First-principles data

Cs₂HgPt₂Se₄ (space group #69) / r²SCAN / V/N: 31.8 Å³/atom
FeB3 (space group C2/m) / r²SCAN / V/N: 7.4 Å³/atom
Rb2Pt3O8 (space group C2/m) / r²SCAN / V/N: 16.1 Å³/atom
Cr₅F₁₂ (space group #2) / r2SCAN+U / V/N: 14.9 Å³/atom
K₃CuGe₄ (space group #59) / PBE / V/N: 30.2 Å³/atom
MgGaOBr₂F (space group #2) / r2SCAN+rVV10 / V/N: 18.7 Å³/atom
Ca₃Fe₄TiO₁₂ (space group #8) / r²SCAN / V/N: 10.6 Å³/atom
SbOCl₅ (space group #146) / r2SCAN+D3 / V/N: 28.1 Å³/atom
MgHPO3·H2O (space group Pmn21) / PBE / V/N: 12.0 Å³/atom
DyPt₄In (space group #216) / PBE / V/N: 18.6 Å³/atom
Ni3TeO6 (space group R3) / r2SCANh / V/N: 10.3 Å³/atom; vs measured: volume = 10.34 Å³/atom (diffraction)
BeAlON (space group Pca21) / r²SCAN / V/N: 8.6 Å³/atom
zircon GdVO₄ / r²SCAN / V/N: 13.8 Å³/atom; vs measured: volume = 13.86 Å³/atom (293 K, diffraction)
CdNiF6 (space group R-3) / r2SCAN+U / V/N: 12.2 Å³/atom
CrF₃ (space group #167) / r²SCAN / V/N: 11.7 Å³/atom
GeSiH₂Cl₆ (space group #143) / r2SCAN+rVV10 / V/N: 25.1 Å³/atom
InI3 (space group R-3) / r2SCAN+rVV10 / V/N: 39.0 Å³/atom
GdPdGa2 (space group Cmcm) / PBE / V/N: 19.1 Å³/atom
FeOsO₄ (space group #13) / r2SCAN+U / V/N: 11.9 Å³/atom
Hf₄ReOs₃ (space group #139) / r²SCAN / V/N: 17.1 Å³/atom
LiTlCl₂ (space group #63) / r²SCAN / V/N: 25.7 Å³/atom
HfSn(BO₃)₂ (space group #148) / r²SCAN / V/N: 12.0 Å³/atom
KTeO₃ (space group #146) / r2SCAN+rVV10 / V/N: 16.1 Å³/atom
Y₄Mn₅Al₃ (space group #12) / r2SCAN+rVV10 / V/N: 20.0 Å³/atom
La₂BiH₃ (space group #12) / HSE06 / V/N: 19.2 Å³/atom
SrIBr (space group #62) / optB86b-vdW / V/N: 32.9 Å³/atom
SrCdAsH (space group #166) / r2SCANh / V/N: 22.7 Å³/atom
CuMnOF2 (space group C2) / r2SCAN+rVV10 / V/N: 12.3 Å³/atom
Sr₂AuP (space group #166) / r²SCAN / V/N: 31.5 Å³/atom
CsBeVS₄ (space group #82) / r2SCAN+rVV10 / V/N: 25.0 Å³/atom
Ni₃Mn₄F₁₄ (space group #12) / r2SCAN+U / V/N: 12.0 Å³/atom
CrRhP (space group P-62m) / PBE / V/N: 13.3 Å³/atom